* MgCdSeS (space group P3m1): hybrid DFT (HSE06) calculated VBM–CBM gap 2.77 eV
* Ti3IrO (space group No. 140): DFT (r2SCAN) calculated VBM–CBM gap 0.00 eV
* Sr(AsF6)F (space group P-1): hybrid DFT (HSE06) calculated VBM–CBM gap 6.98 eV
* Li5PSe4F2 (space group Amm2): hybrid DFT (HSE06) calculated VBM–CBM gap 2.19 eV
* (NH4)3(HSO4)(SO4) (space group No. 5): hybrid DFT (HSE06) calculated VBM–CBM gap 6.98 eV
* Nb3Ru3Pd2 (space group No. 47): DFT (r2SCAN) calculated VBM–CBM gap 0.00 eV
* Cd5TeSe4 (space group P3m1): hybrid DFT (HSE06) calculated VBM–CBM gap 0.86 eV [experimental value: CdSe0.8Te0.2 (alloy, P63mc): band gap = 1.56 eV (film, optical absorption)]
* Ba3FeF9 (space group No. 62): hybrid DFT (HSE06) calculated VBM–CBM gap 5.27 eV
* Cs2PuTa3O12 (space group R-3m): hybrid DFT (HSE06) calculated VBM–CBM gap 2.37 eV
* Rb2Mn2(SO4)3 langbeinite: hybrid DFT (HSE06) calculated VBM–CBM gap 6.24 eV
* LiBaPuS3 (space group No. 63): hybrid DFT (HSE06) calculated VBM–CBM gap 1.74 eV
* Fr2TaI6 (space group No. 139): hybrid DFT (HSE06) calculated VBM–CBM gap 0.85 eV